DFT results

RbLaMn4As4 [C2/m, no. 12] by MACE-MPA-0 (machine-learned potential) => formation energy -0.49 eV per atom
zinc-blende CdS by r²SCAN => formation energy -0.80 eV per atom; vs measured: formation enthalpy -147.6 kJ/mol, or -0.7651 eV/atom (powder, 298 K, oxide melt drop solution calorimetry)